Computed values

According to GGA-PBEsol, SnHfPb$_2$O$_6$ [I4mm] has a formation energy per atom of -2.02 eV atom⁻¹.
According to GGA-PBEsol, VN [Fm-3m] has an elastic constant C$_{44}$ of 136.9 GPa, a Poisson's ratio (Voigt–Reuss–Hill average) of 0.280, a longitudinal wave velocity of the polycrystalline aggregate of 9.560 km/s, an aggregate shear-wave velocity V$_S$ of 5.286 km/s and a Debye temperature from elastic constants of 861.0 K. As measured, it has a Debye temperature of 527 K (NaCl type, 298 K, diffraction, X-ray Debye-Waller factors). As measured, VN (Fm-3m) has a Poisson's ratio of 0.256 (film, VRH average of measured elastic constants). As measured, VN (cubic, Fm-3m) has a C44 of 132 GPa (epitaxial single-crystal film on MgO(001), 2.6 um thick, SAW velocity directional variation).